We ran PBEsol on MgBi2O5 (magnesium bismuth oxide) (Cmcm) and found that its volume per atom is 16 Å³ per atom. When Cu3Au-type ScIr3 is calculated with optB86b-vdW, the volume per atom is 15 Å³ per atom. When BP (F-43m) at ambient pressure is measured, the volume is 11.68 Å³/atom (diffraction). We ran PBEsol on wurtzite BP (pressure: 7.5 GPa) and found that its volume per atom is 11 Å³ per atom. When CSiO4 (F-43m) is calculated with PBEsol, the volume per atom is 13 Å³ per atom. We ran SevenNet-l3i5 (machine-learned potential) on ScGa3O6 (scandium gallium oxide) (Cm) and found that its volume per atom is 12 Å³ per atom. In experiments on unstrained NaGdO2 (I41/amd), the volume is 14.28 Å³/atom (diffraction). We ran PBE on NaGdO2 (sodium gadolinium oxide) (I41/amd) (biaxial ε_∥ = +2%, (001) plane) and found that its volume per atom is 15 Å³ per atom. In the lab, unstrained Mn3GaN (Pm-3m) shows a volume of 11.85 Å³/atom (diffraction). When Mn3GaN (manganese gallium nitride) (P4/mmm) (biaxial ε_∥ = -1.5%, (001) plane) is calculated with MACE-MPA-0 (machine-learned potential) (remark: not the ground state), the volume per atom is 11 Å³ per atom. We ran PBEsol on Fe3AlSi (iron aluminum silicide) (Pm-3m) and found that its volume per atom is 14 Å³ per atom.